Calculated properties

crystal	symmetry	case	theory	result	experimental value
VTaCN	P3m1, no. 156	-	RPBE	density of states within about 0.2 eV of the Fermi level 0.662 states/eV per atom; mean Fermi velocity 2.876 10⁵ m/s	-
beta-NaFeO2-type ZnGeN2	-	+1.5% biaxial strain in the (001) plane	PBEsol	volume 11.6 Å³ per atom	unstrained ZnGeN2 (Pna21): volume = 11.40 Å³/atom (diffraction)
SrAg5	P6/mmm, no. 191	-	MACE-MPA-0 (machine-learned potential)	volume 22.6 Å³ per atom	volume = 21.47 Å³/atom (diffraction)
CdHg2SeTe2	P3m1, no. 156	+5.4% shear strain between [1-100] and [11-20]	PBE	lowest optical phonon at the zone centre (negative if imaginary) 19.76 cm⁻¹	-
Fe3Pt2Pd3	P-4m2, no. 115	-	PET-OMat-S (machine-learned potential)	formation energy -0.13 eV per atom	-
TiSiC2	P-4m2, no. 115	-	GW (G0W0@PBE)	calculated band gap 1.19 eV	-
NaCl-type SnSe	-	+1.5% uniaxial strain along [001]	LDA	volume 26.6 Å³ per atom	unstrained SnSe (Fm-3m): volume = 27.27 Å³/atom (diffraction)
ZnSiN2	R3m, no. 160	at 5 GPa	MS2	volume 10.1 Å³ per atom	-